Simulation summary

## defect chalcopyrite Al2Se4Zn
PET-OMat-S (machine-learned potential) results
mean atomic volume: 24.9 Å³/atom
experimental value: volume = 23.58 Å³/atom (diffraction)

## face-centered cubic Al
DFT (LDA) results
density of states within about 0.2 eV of the Fermi energy: 0.401 states/eV per atom

## CNbW (space group P3m1, No. 156), under uniaxial strain of +0.5% in the [11-20] direction
vdW-DF-C09 results
mean atomic volume: 13.1 Å³/atom

## Pb3SSeTe (space group I4mm)
DFT-PBEsol results
mean atomic volume: 29.4 Å³/atom

## Al2LaO6Y (space group Imm2, No. 44)
HSE06@PBE results
computed bandgap: 6.08 eV

## β-Ge3N4 (space group P63/m), -0.5% biaxial strain in the (0001) plane
DFT-PBE results
mean atomic volume: 12.8 Å³/atom

## Al3GaMg2O8 (space group C2/m, No. 12), -1.6% (100) biaxial strain
DFT-PBE results
remark: doubtful
orientationally averaged effective hole mass (harmonic average): 1.666 m0

## AlN2Nb (space group R-3m, No. 166)
DFT-r2SCAN results
density of states within about 0.2 eV of the Fermi energy: 0.216 states/eV per atom
⟨vF⟩: 4.787 10⁵ m/s

## CuTi (space group P4/mmm, No. 123)
EAM (force field) results
mean atomic volume: 14.7 Å³/atom
experimental value: volume = 14.08 Å³/atom (diffraction)

## Heusler FeRu2Sn
DFT-r2SCAN results
mean atomic volume: 14.8 Å³/atom
experimental value: volume = 14.91 Å³/atom (diffraction)

## Al2PSb (space group P3m1, No. 156)
HSEsol results
computed Eg (direct): 0.816 eV

## Ga3InO6 (space group R3, No. 146), under uniaxial strain of +2.4% in the [0001] direction
HSE06@PBE results
computed bandgap: 3.31 eV
experimental value: (In0.25Ga0.75)2O3 (alloy): band gap = 4.55 eV (PLD film)